Formula; Symmetry; Case; Functional; Remark; Highest optical phonon frequency at Γ [cm-1]; experiment
H2Hg2O3; P-3m1, No. 164; -; HSE06+D3(BJ); without LO-TO splitting; 3842; -
Ta-Os-In compound TaOs2In; Fm-3m, No. 225; -; DFT-r2SCAN; without LO-TO splitting; 198; -
Ca-Zn-Y compound Ca2ZnY; P4mm, No. 99; -; DFT-PBEsol; without LO-TO splitting; 159; -
magnesium aluminum niobium oxide Mg2AlNbO6; Fm-3m, No. 225; -; DFT-r2SCAN; without LO-TO splitting; 967; -
strontium bismuth oxide Sr3Bi2O8; R-3m, No. 166; -; HISS+SOC; without LO-TO splitting; 786; -
magnesium tin selenide Mg2SnSe4; I-42m, No. 121; -; PET-OMat-S (machine-learned potential); without LO-TO splitting; 263; -
ordered BCl1.5I1.5; P-6, No. 174; at 1 GPa; rVV10; without LO-TO splitting; 880; -
Sc2O2S (scandium oxysulfide); P-3m1, No. 164; -; DFT-r2SCAN; without LO-TO splitting; 517; -
AlScPAs; R3m, No. 160; -; DFT-r2SCAN; without LO-TO splitting; 422; -
Zn2Cd3Se4Te; Cm, No. 8; at 6 GPa; PET-MAD-S 1.6 (machine-learned potential); without LO-TO splitting; 253; -
hafnium titanium nitride Hf2TiN2; R-3m, No. 166; -; DFT-PBEsol; without LO-TO splitting; 514; -
lanthanum lutetium cobalt silicide LaLuCo2Si2; Imma, No. 74; +1.2% uniaxial strain along [100]; PET-OMat-S (machine-learned potential); "doubtful: it relaxed to a cell whose proportions differ from the given one's by over 8%; without LO-TO splitting"; 355; -
chalcopyrite cadmium germanium arsenide; I-42d, No. 122; +3.6% shear strain between [001] and [110]; DFT-PBEsol; without LO-TO splitting; 263; CdGeAs2 (I-42d): highest zone-centre phonon 274 cm⁻¹ (at room temperature, by Raman scattering, on a slice of an ingot)
Sc-Au-In compound Sc2AuIn; P4/mmm, No. 123; at 1 GPa; PET-OMat-S (machine-learned potential); without LO-TO splitting; 221; -
D022 TaNi3; I4/mmm; +1.2% biaxial strain in the (100) plane; DFT-PBEsol; without LO-TO splitting; 254; -
cesium potassium gold phosphide CsKAuP; P21/m, No. 11; -; DFT-PBEsol; without LO-TO splitting; 311; -
titanium zinc aluminum nitride Ti4ZnAlN2; P-6m2, No. 187; -; PET-OMat-S (machine-learned potential); without LO-TO splitting; 604; -
AlPS2TeSe; P1, No. 1; -; DFT-r2SCAN; without LO-TO splitting; 507; -
Ag2SiTeO6; R3, No. 146; -; DFT-PBEsol; without LO-TO splitting; 693; -
indium aluminum arsenide InAl2As3; Imm2, No. 44; -3.6% biaxial strain in the (001) plane; DFT-PBEsol; without LO-TO splitting; 371; -
Ir-Rh-Pt compound IrRhPt10; I4/mmm, No. 139; -; DFT-PBEsol; without LO-TO splitting; 210; -
ordered In0.75Ga0.25As; P-4m2, No. 115; -; DFT (LDA); without LO-TO splitting; 250; -
B2 nickel monoaluminide; Pm-3m, No. 221; -2% uniaxial strain along [110]; DFT (LDA); without LO-TO splitting; 326; -
lead magnesium sulfide Pb3Mg2S5; R-3m, No. 166; -; PET-OMAD-S (machine-learned potential); without LO-TO splitting; 326; -